Computed values

Q: What does r2SCAN meta-GGA give for barium zinc oxide [Pna2₁]?
A: The modulus of the zinc nuclear quadrupole coupling e²Qq/h is 7.51 MHz and the frequency of the uppermost Zn NQR line is 2.25 MHz.

Task: estimate the r2SCAN meta-GGA result for EuCu2Sn2 [C2/m].
Answer: modulus of the copper nuclear quadrupole coupling e²Qq/h 10.2 MHz, frequency of the uppermost Cu NQR line 5.60 MHz, zz component of the Sn electric-field-gradient tensor in its principal axis system 18.2 ×10²¹ V/m² and η of the EFG at Sn 0.88

Q: What does r2SCAN meta-GGA give for La₂BaF₈ [P4/mmm]?
A: The modulus of the lanthanum nuclear quadrupole coupling e²Qq/h is 32.5 MHz, the frequency of the uppermost La NQR line is 6.51 MHz, the zz component of the F electric-field-gradient tensor in its principal axis system is -2.30 ×10²¹ V/m² and the η of the EFG at F is 0.62.

Task: estimate the r2SCAN meta-GGA result for ZrZnMgO₄ [Imma].
Answer: modulus of the zinc nuclear quadrupole coupling e²Qq/h 7.56 MHz, frequency of the uppermost Zn NQR line 2.11 MHz, zz component of the Zr electric-field-gradient tensor in its principal axis system -6.82 ×10²¹ V/m², η of the EFG at Zr 0.84, modulus of the zirconium nuclear quadrupole coupling e²Qq/h 29.0 MHz and frequency of the uppermost Zr NQR line 7.88 MHz

Q: What does r2SCAN meta-GGA give for LaMgAu2Al2 [P-3m1]?
A: The modulus of the magnesium nuclear quadrupole coupling e²Qq/h is 0.692 MHz, the frequency of the uppermost Mg NQR line is 0.208 MHz, the zz component of the Al electric-field-gradient tensor in its principal axis system is 2.10 ×10²¹ V/m², the η of the EFG at Al is 0.00, the modulus of the aluminum nuclear quadrupole coupling e²Qq/h is 7.45 MHz and the frequency of the uppermost Al NQR line is 2.23 MHz.

Task: estimate the r²SCAN+U+rVV10 result for CuKCsBr₄ [P2₁/m].
Answer: modulus of the potassium nuclear quadrupole coupling e²Qq/h 1.79 MHz, frequency of the uppermost K NQR line 0.901 MHz, zz component of the Cu electric-field-gradient tensor in its principal axis system -14.8 ×10²¹ V/m², η of the EFG at Cu 0.23, modulus of the copper nuclear quadrupole coupling e²Qq/h 78.5 MHz and frequency of the uppermost Cu NQR line 39.6 MHz

Q: What does r2SCAN meta-GGA give for VGeAs [P4/nmm]?
A: The modulus of the germanium nuclear quadrupole coupling e²Qq/h is 46.6 MHz, the frequency of the uppermost Ge NQR line is 7.77 MHz, the zz component of the As electric-field-gradient tensor in its principal axis system is -3.39 ×10²¹ V/m², the η of the EFG at As is 0.00, the modulus of the arsenic nuclear quadrupole coupling e²Qq/h is 25.5 MHz and the frequency of the uppermost As NQR line is 12.7 MHz.

Q: What does r2SCAN meta-GGA give for AlPtO₂ [R3̄m]?
A: The modulus of the oxygen nuclear quadrupole coupling e²Qq/h is 4.25 MHz and the frequency of the uppermost O NQR line is 1.28 MHz.

Q: What does r2SCAN meta-GGA give for YFe2Al2B [P4/mmm]?
A: The modulus of the aluminum nuclear quadrupole coupling e²Qq/h is 2.74 MHz, the frequency of the uppermost Al NQR line is 0.823 MHz, the zz component of the B electric-field-gradient tensor in its principal axis system is 1.30 ×10²¹ V/m², the η of the EFG at B is 0.04, the modulus of the boron nuclear quadrupole coupling e²Qq/h is 1.27 MHz and the frequency of the uppermost B NQR line is 0.636 MHz.

Task: estimate the r2SCAN meta-GGA result for calcium chromate(VI) [Cmcm].
Answer: modulus of the chromium nuclear quadrupole coupling e²Qq/h 2.21 MHz and frequency of the uppermost Cr NQR line 1.19 MHz
Experimentally, CaCrO4 (I41/amd) has a quadrupole coupling of 4.55 MHz (for Cr, for ⁵³Cr, at 295 K, by nuclear magnetic resonance).

Task: estimate the r²SCAN+rVV10 result for Li2CaAt4 [C2/m].
Answer: modulus of the calcium nuclear quadrupole coupling e²Qq/h 0.523 MHz and frequency of the uppermost Ca NQR line 0.112 MHz

Q: What does r²SCAN+rVV10 give for C15H7F3N2OS [P-1]?
A: The modulus of the sulfur nuclear quadrupole coupling e²Qq/h is 47.8 MHz and the frequency of the uppermost S NQR line is 25.4 MHz.

Q: What does r2SCAN meta-GGA give for Zr₄HfN₅ [I4/m]?
A: The modulus of the zirconium nuclear quadrupole coupling e²Qq/h is 6.01 MHz and the frequency of the uppermost Zr NQR line is 1.76 MHz.

Task: estimate the r2SCAN meta-GGA result for lead magnoniobate [Cm].
Answer: modulus of the niobium nuclear quadrupole coupling e²Qq/h 74.0 MHz and frequency of the uppermost Nb NQR line 12.3 MHz

Task: estimate the r2SCAN meta-GGA result for BaBPO5 [P3121].
Answer: modulus of the boron nuclear quadrupole coupling e²Qq/h 0.836 MHz, frequency of the uppermost B NQR line 0.453 MHz, zz component of the P electric-field-gradient tensor in its principal axis system 5.42 ×10²¹ V/m² and η of the EFG at P 0.95

Q: What does r2SCAN meta-GGA give for PdAu6Zn2 [C2/m]?
A: The modulus of the zinc nuclear quadrupole coupling e²Qq/h is 14.8 MHz and the frequency of the uppermost Zn NQR line is 4.30 MHz.

Q: What does r2SCAN meta-GGA give for SrCa2Zn2In2 [R-3m]?
A: The modulus of the calcium nuclear quadrupole coupling e²Qq/h is 1.12 MHz, the frequency of the uppermost Ca NQR line is 0.239 MHz, the zz component of the Zn electric-field-gradient tensor in its principal axis system is 8.56 ×10²¹ V/m², the η of the EFG at Zn is 0.00, the modulus of the zinc nuclear quadrupole coupling e²Qq/h is 25.2 MHz and the frequency of the uppermost Zn NQR line is 7.57 MHz.

Task: estimate the r2SCAN meta-GGA result for IrK₂Rb₂O₄ [C2/m].
Answer: modulus of the potassium nuclear quadrupole coupling e²Qq/h 5.29 MHz, frequency of the uppermost K NQR line 2.83 MHz, zz component of the O electric-field-gradient tensor in its principal axis system -7.46 ×10²¹ V/m², η of the EFG at O 0.09, modulus of the oxygen nuclear quadrupole coupling e²Qq/h 4.62 MHz and frequency of the uppermost O NQR line 1.38 MHz

Task: estimate the r²SCAN+rVV10 result for Ba₂AsS₃Br [Pnma].
Answer: modulus of the bromine nuclear quadrupole coupling e²Qq/h 36.3 MHz and frequency of the uppermost Br NQR line 18.4 MHz

Task: estimate the r2SCAN meta-GGA result for MoV₃Ta₂ [R3̄m].
Answer: modulus of the vanadium nuclear quadrupole coupling e²Qq/h 2.29 MHz, frequency of the uppermost V NQR line 0.482 MHz, zz component of the Mo electric-field-gradient tensor in its principal axis system 15.9 ×10²¹ V/m², η of the EFG at Mo 0.00, modulus of the molybdenum nuclear quadrupole coupling e²Qq/h 8.44 MHz and frequency of the uppermost Mo NQR line 2.53 MHz

Q: What does r2SCAN meta-GGA give for YbNb(BO3)2 [R-3]?
A: The modulus of the boron nuclear quadrupole coupling e²Qq/h is 2.69 MHz, the frequency of the uppermost B NQR line is 1.35 MHz, the zz component of the O electric-field-gradient tensor in its principal axis system is -6.10 ×10²¹ V/m², the η of the EFG at O is 0.83, the modulus of the oxygen nuclear quadrupole coupling e²Qq/h is 3.77 MHz and the frequency of the uppermost O NQR line is 1.03 MHz.

Q: What does r²SCAN+rVV10 give for Hg2SBrCl [C2/m]?
A: The modulus of the bromine nuclear quadrupole coupling e²Qq/h is 316 MHz, the frequency of the uppermost Br NQR line is 158 MHz, the zz component of the Cl electric-field-gradient tensor in its principal axis system is 12.1 ×10²¹ V/m², the η of the EFG at Cl is 0.27, the modulus of the chlorine nuclear quadrupole coupling e²Qq/h is 23.8 MHz and the frequency of the uppermost Cl NQR line is 12.1 MHz.

Task: estimate the r2SCAN meta-GGA result for MgPd4Sb2 [P4/mmm].
Answer: modulus of the palladium nuclear quadrupole coupling e²Qq/h 6.63 MHz and frequency of the uppermost Pd NQR line 1.91 MHz

Q: What does r2SCAN meta-GGA give for Rh₃Ru₂FeTi₂B₂ [Pbam]?
A: The modulus of the boron nuclear quadrupole coupling e²Qq/h is 0.362 MHz and the frequency of the uppermost B NQR line is 0.186 MHz.

Q: What does r²SCAN+U give for VAsO₂Cl [P2₁/m]?
A: The modulus of the arsenic nuclear quadrupole coupling e²Qq/h is 183 MHz, the frequency of the uppermost As NQR line is 94.2 MHz, the zz component of the Cl electric-field-gradient tensor in its principal axis system is -4.31 ×10²¹ V/m², the η of the EFG at Cl is 0.28, the modulus of the chlorine nuclear quadrupole coupling e²Qq/h is 8.51 MHz and the frequency of the uppermost Cl NQR line is 4.31 MHz.

Q: What does r2SCAN meta-GGA give for CuVSb [I4/mmm]?
A: The modulus of the copper nuclear quadrupole coupling e²Qq/h is 4.91 MHz, the frequency of the uppermost Cu NQR line is 2.46 MHz, the zz component of the Sb electric-field-gradient tensor in its principal axis system is -11.7 ×10²¹ V/m², the η of the EFG at Sb is 0.00, the modulus of the antimony nuclear quadrupole coupling e²Qq/h is 154 MHz and the frequency of the uppermost Sb NQR line is 46.2 MHz.

Task: estimate the r2SCAN meta-GGA result for GaInZr₄ [P4/mcc].
Answer: modulus of the indium nuclear quadrupole coupling e²Qq/h 198 MHz, frequency of the uppermost In NQR line 33.0 MHz, zz component of the Ga electric-field-gradient tensor in its principal axis system 7.80 ×10²¹ V/m², η of the EFG at Ga 0.00, modulus of the gallium nuclear quadrupole coupling e²Qq/h 32.2 MHz and frequency of the uppermost Ga NQR line 16.1 MHz

Q: What does r2SCAN meta-GGA give for Ni₅Mg₂GeB₂ [P4/mbm]?
A: The modulus of the germanium nuclear quadrupole coupling e²Qq/h is 30.7 MHz, the frequency of the uppermost Ge NQR line is 5.12 MHz, the zz component of the B electric-field-gradient tensor in its principal axis system is -0.49 ×10²¹ V/m², the η of the EFG at B is 0.45, the modulus of the boron nuclear quadrupole coupling e²Qq/h is 0.479 MHz and the frequency of the uppermost B NQR line is 0.247 MHz.

Q: What does r2SCAN meta-GGA give for Sr₂NaTeO₆ [P2₁/c]?
A: The modulus of the strontium nuclear quadrupole coupling e²Qq/h is 26.6 MHz, the frequency of the uppermost Sr NQR line is 4.42 MHz, the zz component of the Te electric-field-gradient tensor in its principal axis system is -3.54 ×10²¹ V/m² and the η of the EFG at Te is 1.

Task: estimate the r²SCAN+rVV10 result for potassium pentachlorooxorhenate(V) [Pnma].
Answer: modulus of the rhenium nuclear quadrupole coupling e²Qq/h 1464 MHz, frequency of the uppermost Re NQR line 439 MHz, zz component of the O electric-field-gradient tensor in its principal axis system -6.96 ×10²¹ V/m², η of the EFG at O 0.02, modulus of the oxygen nuclear quadrupole coupling e²Qq/h 4.31 MHz and frequency of the uppermost O NQR line 1.29 MHz

Q: What does r2SCAN meta-GGA give for GaRu₄Zr₂Sc [R3̄m]?
A: The modulus of the zirconium nuclear quadrupole coupling e²Qq/h is 3.21 MHz, the frequency of the uppermost Zr NQR line is 0.964 MHz, the zz component of the Ga electric-field-gradient tensor in its principal axis system is -1.42 ×10²¹ V/m², the η of the EFG at Ga is 0.00, the modulus of the gallium nuclear quadrupole coupling e²Qq/h is 5.88 MHz and the frequency of the uppermost Ga NQR line is 2.94 MHz.

Task: estimate the r2SCAN meta-GGA result for KNaPdH4 [I-4m2].
Answer: modulus of the sodium nuclear quadrupole coupling e²Qq/h 0.648 MHz, frequency of the uppermost Na NQR line 0.324 MHz, zz component of the H electric-field-gradient tensor in its principal axis system 0.96 ×10²¹ V/m², η of the EFG at H 0.10, modulus of the hydrogen nuclear quadrupole coupling e²Qq/h 0.066 MHz and frequency of the uppermost H NQR line 0.051 MHz